{"formula": "C14H24Pb2", "sg": "C2/m, no. 12", "xc": "r2SCAN+D3(BJ)", "theoretical minimum direct energy gap [eV]": 4.554}
{"formula": "AgZn2GaO4", "sg": "I-42m, no. 121", "xc": "MS0", "theoretical minimum direct energy gap [eV]": 0.450}
{"formula": "hexagonal diamond elemental silicon", "sg": "P63/mmc, no. 194", "case": "sheared by +1.5% between the [0001] and [1-100] axes", "xc": "LDA", "theoretical minimum direct energy gap [eV]": 0.991, "experiment": "unstrained Si (Fd-3m): smallest direct gap = 3.3 eV (298 K)"}
{"formula": "ordered Hg0.5Zn0.5O", "sg": "R-3m, no. 166", "case": "-2.4% (10-10) biaxial strain, out-of-plane dimension fixed", "xc": "HSE06", "theoretical minimum direct energy gap [eV]": 2.706, "E(ε) − E(0) [meV/atom]": 18.22, "average in-plane stress (σ_xx + σ_yy)/2 (tensile > 0) [GPa]": -9.441}
{"formula": "K3SbO4", "sg": "P-43n, no. 218", "case": "-3% biaxial strain parallel to (001)", "xc": "HSE06", "theoretical minimum direct energy gap [eV]": 4.550, "E(ε) − E(0) [meV/atom]": 9.734, "average in-plane stress (σ_xx + σ_yy)/2 (tensile > 0) [GPa]": -2.468}
{"formula": "bismuth disulfide", "sg": "C2/m, no. 12", "xc": "HSE06+D3", "theoretical minimum direct energy gap [eV]": 1.909}
{"formula": "LiCa2AlSe4", "sg": "I-4", "xc": "sX-LDA", "theoretical minimum direct energy gap [eV]": 3.606, "hole effective mass m_h* harmonically averaged over directions [m₀]": 1.717}
{"formula": "Cu2O", "sg": "Fd-3m", "xc": "HSE06", "theoretical minimum direct energy gap [eV]": 2.606, "experiment": "Cu2O (Pn-3m): band gap = 2.0 eV (bulk)"}
{"formula": "ordered Sn0.375Ge0.625Se", "sg": "P1, no. 1", "xc": "r²SCAN", "theoretical minimum direct energy gap [eV]": 1.089}
{"formula": "Ca3SiO", "sg": "Imma", "case": "+1% uniaxial strain along [100]", "xc": "HSE06", "theoretical minimum direct energy gap [eV]": 0.584, "E(ε) − E(0) [meV/atom]": 0.750, "axial stress under uniaxial loading (tensile positive) [GPa]": 1.245, "experiment": "unstrained Ca3SiO (Imma): band gap = 0.87 eV (powder, diffuse reflectance)"}
{"formula": "cadmium hexafluorozirconate", "sg": "Cmme, no. 67", "xc": "optB88-vdW", "theoretical minimum direct energy gap [eV]": 5.019}
{"formula": "urea (CH4N2O)", "sg": "P-421m, no. 113", "case": "pressurized to 2 GPa", "xc": "HISS", "theoretical minimum direct energy gap [eV]": 7.631, "hole effective mass m_h* harmonically averaged over directions [m₀]": 4.288, "experiment": "CH4N2O (P-421m) at ambient pressure: optical gap = 6.18 eV (optical data)"}